Computed values

| Crystal | Symmetry | Case | Method | Remark | Result | measured |
|---|---|---|---|---|---|---|
| AgAlSiSe4 | I-4, #82 | - | PBEsol on HSE06 bands+SOC | - | electron mobility at 300 K (mean over directions) 322.7 cm²/(V s); electron mobility at 300 K (in the basal plane) 352.2 cm²/(V s); electron mobility at 300 K (along c) 263.6 cm²/(V s) | - |
| V2In2N | R-3m, #166 | - | PBEsol | doubtful: the cell may not be fully relaxed | volume 15 Å³/atom | - |
| Ti2Ni3 | C2/m | - | HSEsol | doubtful: it relaxed to a cell whose proportions differ from the given one's by over 8% | volume 12 Å³/atom | - |
| Rb4ClBr3 | Pm-3m | +2.4% uniaxial strain along [110], other dimensions held | r2SCAN | - | energy relative to the unstrained cell 1.669 meV/atom; uniaxial stress, positive in tension 0.537 GPa | - |
| FrAuSe | Cmcm, #63 | - | PBEsol | - | formation energy -0.7 eV/atom | - |
| SrAgLaIn | P4mm, #99 | - | LAK | - | formation energy -0.4 eV/atom | - |
| Ca4Zn2NiRu3 | Cm, #8 | - | PET-OMat-S (machine-learned potential) | - | volume 21 Å³/atom | - |
| Cs3RbTe2 | P-4m2, #115 | - | HSE06 | - | volume 58 Å³/atom | - |
| Na2ZrCl6 | I4/m | - | PET-MAD-S 1.6 (machine-learned potential) | - | formation energy -2.1 eV/atom | Na2ZrCl6 (P-3m1): formation enthalpy = -1835 kJ/mol, or -2.113 eV/atom (298 K) |
| BaMg2O3 | P-3m1, #164 | - | r2SCAN | - | theoretical smallest direct gap 2.200 eV | - |
| AgSF6 | Fm-3m, #225 | - | MS1 | - | volume 17 Å³/atom | - |
| delafossite AgInO2 | R-3m, #166 | uniaxially strained by -3% along [11-20] | DSH | - | theoretical band gap 2.3 eV | unstrained AgInO2 (R-3m): optical gap = 1.9 eV (optical onset) |
| BaHfSe3 | R-3c, #167 | - | PBEsol | - | theoretical smallest direct gap 0.662 eV | - |
| LuTaSe4 | P2/c, #13 | - | PBEsol | - | mean electron effective mass 1.29 m_e | - |
| Sr2Cu2Al | Immm, #71 | - | PBEsol | without LO-TO splitting | highest zone-center phonon frequency 295 cm-1 | - |
| BaMgTe2 | R3m, #160 | - | HSE06 | doubtful: it includes the strain energy of another functional's geometry | formation energy -1.4 eV/atom | - |
| Y3InN | Pm-3m | - | AM05 | - | volume 22 Å³/atom | - |
| LiScAgAl | F-43m, #216 | - | PBEsol | - | lowest optical phonon at the zone centre (negative if imaginary) 182.6 cm⁻¹ | - |
| ScAlN2 | P3m1 | +1% biaxial strain in the (11-20) plane | r2SCAN | - | strain normal to the (11-20) plane -0.854 % | - |
| β1-Cu3Al | Fm-3m, #225 | - | LDA | without LO-TO splitting | highest zone-center phonon frequency 331 cm-1 | - |
| Nb4Rh4Bi3Sb | P-43m, #215 | - | PBEsol | doubtful: two programs disagree under PBEsol | net magnetic moment 0.3 μB/atom | - |
| Ge2Sn2S3Se | Cm | - | SevenNet-l3i5 (machine-learned potential) | without LO-TO splitting | highest zone-center phonon frequency 244 cm-1 | - |
| HfScTa2Ga2 | Imma, #74 | - | PBEsol | - | theoretical band gap 0.0 eV | - |
| Ta4CN | C2/m, #12 | - | PBEsol | - | density of states within about 0.2 eV of the Fermi level 0.378 states/eV per atom; shear modulus (Hill average) 142.7 GPa; Young's modulus (Hill average) 366.2 GPa; Poisson's ratio (Hill average) 0.283; longitudinal speed of sound in a polycrystal 5.516 km/s; transverse speed of sound in a polycrystal 3.035 km/s | - |
| YTiAl | P4/nmm, #129 | lattice fixed to that of YHfAl | r2SCAN+SOC | - | theoretical band gap 0.0 eV | - |
| Rb3I2Cl | Cmcm | - | HSE06 | - | theoretical band gap 4.8 eV | - |
| Ba2MnH7 | Cm, #8 | - | HISS+SOC | without LO-TO splitting | highest zone-center phonon frequency 1936 cm-1 | - |
| YZrZn2 | P4/mmm, #123 | - | r2SCAN+SOC | - | formation energy -0.3 eV/atom | - |
| Ba2Co3IrCu2 | Pm, #6 | - | r2SCAN | - | formation energy 0.1 eV/atom | - |
| CaLiPb | I4/mmm, #139 | - | HSE06 | - | density of states within about 0.2 eV of the Fermi level 0.498 states/eV per atom | - |
| MgHg2ZnTe4 | P3m1, #156 | +3.38% shear, axes [11-20] and [0001] | HSE06 | - | theoretical smallest direct gap 0.851 eV; energy relative to the unstrained cell 1.609 meV/atom; shear stress 0.455 GPa | - |
| YCoSi2 | Cmcm, #63 | lattice fixed to that of LaCoSi2 | MS1 | - | density of states within about 0.2 eV of the Fermi level 0.395 states/eV per atom; spin polarisation near the Fermi level 22.25 %; largest spin moment on one atom 0.711 μB | - |